Calculated properties

RhTeS2 (space group C2/m), +0.8% biaxial strain in the (001) plane
functional: PET-OMat-S (machine-learned potential)
energy relative to the unstrained cell: 1.153 meV/atom
mean in-plane stress, positive in tension: 1.016 GPa

RhCoP (space group P4/nmm)
functional: PBEsol+DMFT
calculated band gap: 0.00 eV

Cl4Si (space group I-42m)
functional: rVV10
calculated smallest direct gap: 5.420 eV

Cu2HfRh4Zr5 (space group I4mm), biaxially strained by +4.5% in the (110) plane, cell otherwise fixed
functional: GGA-PBEsol
density of states within about 0.4 eV of the Fermi level: 0.925 states/eV per atom
energy relative to the unstrained cell: 65.39 meV/atom
mean in-plane stress, positive in tension: 12.40 GPa

InAl2N3 (space group P-3m1), at 3 GPa
functional: r²SCAN
remark: without LO-TO splitting
top optical phonon: 740 cm-1

cubic O3Re (space group Pm-3m), at a pressure of 3 GPa
functional: HSE06
density of states within about 0.2 eV of the Fermi level: 0.178 states/eV per atom
mean Fermi velocity: 10.63 10⁵ m/s

As2H2K3RbZn2 (space group Pm), [001] axis strained uniaxially by -1.2%
functional: M06-SX
calculated smallest direct gap: 2.502 eV

AgAlSTe (space group I212121)
functional: r²SCAN
density: 4.769 g/cm³
mean distance to the nearest neighbour: 2.451 Å
lattice constant a: 5.894 Å
lattice constant b: 6.285 Å
lattice constant c: 11.07 Å
mean distance from the Al site to its 4 nearest neighbours: 2.440 Å

NbGa (space group Cmcm)
functional: HISS
lowest optical phonon at the zone centre (negative if imaginary): 89.20 cm⁻¹

AlCuO2 (space group Pna21)
functional: MACE-MPA-0 (machine-learned potential)
remark: without LO-TO splitting
top optical phonon: 779 cm-1
lab value: AlCuO2 (delafossite, R-3m): highest zone-centre phonon 767 cm⁻¹ (powder, Raman spectroscopy)

Pd2Ta (space group Cmcm)
functional: LDA
volume: 15.2 Å³/atom
lab value: Pd2Ta (Immm): volume 15.36 Å³/atom (diffraction)

Ce6Ga2NO (space group Fm-3m)
functional: HSE06
remark: doubtful
volume: 24.4 Å³/atom

Ag2HgSe3SiTe (space group Cm)
functional: PET-OMat-S (machine-learned potential)
lowest optical phonon at the zone centre (negative if imaginary): 22.03 cm⁻¹

BaLi2MgO8V2 (space group P-3)
functional: r²SCAN+D3(BJ)-ATM
static permittivity: 9.5

Cu5S4Te (space group R3m)
functional: rVV10
density of states within about 0.2 eV of the Fermi level: 0.792 states/eV per atom

Na2TeSOF4 (space group Cm)
functional: OFR2
mean electron mass: 0.88 m_e